Simulation summary

[optB86b-vdW] wadsleyite (Mg2SiO4) (Imma): computed smallest valence-to-conduction band gap at the same k-point = 4.893 eV [expt.: Mg2SiO4 (forsterite, Pnma): band gap 8.7 eV (300 K, normal-incidence specular reflectance)]
[r2SCAN0] CdAl4As4S (R3m), +1% biaxial strain in the (10-10) plane: computed smallest valence-to-conduction band gap at the same k-point = 3.161 eV
[DFT-LDA] ScSeH (P-6m2): computed smallest valence-to-conduction band gap at the same k-point = 0.551 eV
[HSE06+D3] RbTaSI4 (C2), on the lattice of RbTaSBr4 (remark: doubtful: it relaxed to a cell whose proportions differ from the given one's by over 8%): computed smallest valence-to-conduction band gap at the same k-point = 1.964 eV
[HSE06 hybrid DFT] ScIn3O6 (P-6m2): computed smallest valence-to-conduction band gap at the same k-point = 3.085 eV
[DD-PBE0] SrCaMgPAs (Cmc21), at 1.5 GPa: computed smallest valence-to-conduction band gap at the same k-point = 2.008 eV
[OFR2] CaCd2Zn2Te5 (R3m), +0.75% uniaxial strain along [0001]: computed smallest valence-to-conduction band gap at the same k-point = 0.872 eV
[SCAN0] H4NF-III, +4.5% shear strain between [110] and [001]: computed smallest valence-to-conduction band gap at the same k-point = 10.12 eV, E_strained − E_unstrained = 0.956 meV/atom, τ = 1.168 GPa
[GW (G0W0 from HSE06)] LiY2AuO2Te2 (P-4m2), +2.4% uniaxial strain along [100]: computed smallest valence-to-conduction band gap at the same k-point = 2.238 eV
[SCAN0] magnesium orthogermanate (Imma), at 4 GPa: computed smallest valence-to-conduction band gap at the same k-point = 6.058 eV [expt.: Mg2GeO4 (spinel, Fd-3m): optical gap 5.1 eV (film, spectroscopic ellipsometry)]
[HSE06 hybrid DFT] InAlBAs3 (Pmn21): computed smallest valence-to-conduction band gap at the same k-point = 1.072 eV
[HSE06+D3(BJ)] As4S3O (P1), +1.5% biaxial strain in the (001) plane: computed smallest valence-to-conduction band gap at the same k-point = 1.122 eV, E_strained − E_unstrained = 2.703 meV/atom, average in-plane normal stress (+ tensile, − compressive) = 1.356 GPa
[HSE06 hybrid DFT] ZnCdHg2SeTe3 (Pmm2): computed smallest valence-to-conduction band gap at the same k-point = 0.578 eV
[r2SCAN+D3(BJ)-ATM] cubic boron monoarsenide, +3% uniaxial strain along [001]: computed smallest valence-to-conduction band gap at the same k-point = 3.229 eV [expt.: unstrained BAs (zinc blende, F-43m): smallest direct gap 4.12 eV (300 K, spectroscopic ellipsometry)]
[HSE06 hybrid DFT] Al2B2P3As (P3m1), +1.5% shear strain between [0001] and [11-20]: computed smallest valence-to-conduction band gap at the same k-point = 0.986 eV, E_strained − E_unstrained = 0.559 meV/atom, τ = 0.733 GPa
[optB88-vdW] silicon monophosphide (C2/m): computed smallest valence-to-conduction band gap at the same k-point = 1.136 eV [expt.: SiP (Cmc21): band gap 1.71 eV]